{"formula": "Cr3B4", "sg": "Immm", "xc": "r²SCAN", "volume per atom [A^3/atom]": 8.2, "lab value": "volume = 8.20 Å³/atom (diffraction)"}
{"formula": "rock-salt SmTe", "sg": "Fm-3m, no. 225", "case": "4f in valence", "xc": "HSE", "compression modulus [GPa]": 34, "lab value": "bulk modulus = 40 GPa"}
{"formula": "Ti3AlC2 MAX phase", "xc": "optB86b-vdW", "compression modulus [GPa]": 163, "lab value": "bulk modulus = 165 GPa (sound velocities)"}
{"formula": "Mn7SiO12", "sg": "I41/acd", "xc": "vdW-DF-cx", "E_f [eV atom⁻¹]": -1.89, "lab value": "formation enthalpy = -4261 kJ/mol, or -2.208 eV/atom (braunite, powder, 298.15 K, phase equilibrium with third-law analysis)"}
{"formula": "zircon-type LuPO4", "xc": "r2SCAN+D4", "single-crystal elastic constant C33 [GPa]": 402, "single-crystal elastic constant C44 [GPa]": 88.1, "single-crystal elastic constant C66 [GPa]": 23.6, "lab value": "C33 = 382 GPa (Brillouin scattering), C44 = 84.6 GPa (Brillouin scattering), C66 = 21.7 GPa (Brillouin scattering)"}
{"formula": "A15 Ti3Ir", "xc": "vdW-DF2", "cell length a [Å]": 5.104, "lab value": "a = 5.009 Å (A15)"}
{"formula": "tetragonal KCuF3", "sg": "I4/mcm, no. 140", "xc": "SCAN", "volume per atom [A^3/atom]": 13.1, "lab value": "volume = 13.48 Å³/atom (diffraction)"}
{"formula": "Li2ZnGe", "sg": "F-43m, no. 216", "xc": "BLYP", "theoretical band gap [eV]": 0.00}
{"formula": "rock-salt SrO", "sg": "Fm-3m, no. 225", "case": "at the r²SCAN equilibrium geometry", "xc": "CAM-B3LYP", "theoretical minimum direct energy gap [eV]": 8.12, "lab value": "smallest direct gap = 5.79 eV (NaCl type, single crystal, 2 K, direct gap at X point)"}
{"formula": "baryte (BaSO4)", "xc": "GGA-PBEsol", "theoretical minimum direct energy gap [eV]": 6.24}
{"formula": "rock-salt RbCl", "case": "geometry optimized at the r²SCAN+rVV10 level", "xc": "r2SCAN+rVV10 with independent particles and r2SCAN+rVV10's gap", "ε∞": 2.48, "lab value": "electronic permittivity = 2.18 (square of refractive index)"}
{"formula": "EuCd2P2", "sg": "P-3m1, no. 164", "xc": "r2SCAN+D3", "total magnetic moment per atom [Bohr magnetons per atom]": 1.40, "lab value": "saturation moment per atom = 1.38 μB (trigonal CaAl2Si2-type, 1.8 K, magnetometry)"}
{"formula": "wurtzite MgTe", "xc": "optB86b-vdW", "E_f [eV atom⁻¹]": -0.87, "lab value": "formation enthalpy = -208 kJ/mol (wurtzite (B4), 298 K)"}
{"formula": "γ-Si3N4", "sg": "Fd-3m", "xc": "RPBE", "E_f [eV atom⁻¹]": -0.72, "lab value": "formation enthalpy = -776 kJ/mol (powder, oxide melt drop solution calorimetry)"}
{"formula": "chalcopyrite CuAlSe2", "sg": "I-42d", "xc": "vdW-DF3-opt2", "volume per atom [A^3/atom]": 21.8, "lab value": "volume = 21.54 Å³/atom (diffraction)"}
{"formula": "Ce7Ni3", "sg": "P63mc, no. 186", "xc": "RPBE", "E_f [eV atom⁻¹]": -0.19}
{"formula": "Ta2AlC MAX phase", "sg": "P63/mmc, no. 194", "xc": "HSEsol", "volume per atom [A^3/atom]": 14.0}
{"formula": "chalcopyrite ZnGeAs2", "xc": "LDA", "effective isotropic shear modulus μ [GPa]": 42.9, "aggregate Young's modulus [GPa]": 108, "Poisson's ratio (polycrystalline average)": 0.256, "single-crystal elastic constant C11 [GPa]": 112, "single-crystal elastic constant C12 [GPa]": 54.3, "single-crystal elastic constant C13 [GPa]": 54.3}
{"formula": "YAlO3", "sg": "Pnma", "xc": "r2SCAN+D4", "theoretical band gap [eV]": 6.27}
{"formula": "wulfenite (PbMoO4)", "sg": "I41/a", "xc": "rev-vdW-DF2", "single-crystal elastic constant C33 [GPa]": 93.6, "single-crystal elastic constant C44 [GPa]": 26.6, "single-crystal elastic constant C66 [GPa]": 39.8, "lab value": "C33 = 95.2 GPa (single crystal, 293 K), C44 = 26.7 GPa (experiment of Coquin 1971), C66 = 33.7 GPa (experiment of Coquin 1971)"}
{"formula": "cubic BaF2", "sg": "Fm-3m, no. 225", "xc": "r2SCAN+rVV10", "TO phonon frequency at Γ [cm⁻¹]": 193, "lab value": "zone-centre TO phonon = 184 cm⁻¹ (fluorite, 298 K)"}
{"formula": "CsMnBr3", "sg": "P63/mmc, no. 194", "xc": "RPBE", "single-crystal elastic constant C33 [GPa]": 28.3, "single-crystal elastic constant C44 [GPa]": 0.7, "single-crystal elastic constant C66 [GPa]": 4.1, "lab value": "C33 = 39.3 GPa (single crystal, 298 K, ultrasonic phase comparison), C44 = 2.9 GPa (single crystal, 298 K, ultrasonic phase comparison)"}
{"formula": "tetragonal Mo5Si3", "sg": "I4/mcm", "xc": "SCAN", "total magnetic moment per atom [Bohr magnetons per atom]": 0.00}
{"formula": "spinel MnCr2S4", "xc": "BEEF-vdW", "total magnetic moment per atom [Bohr magnetons per atom]": 0.86, "lab value": "net moment = 0.176 μB/atom (roughly, in a non-collinear structure of the Yafet–Kittel type, at 1.8 K, by SQUID magnetometry, on a single crystal)"}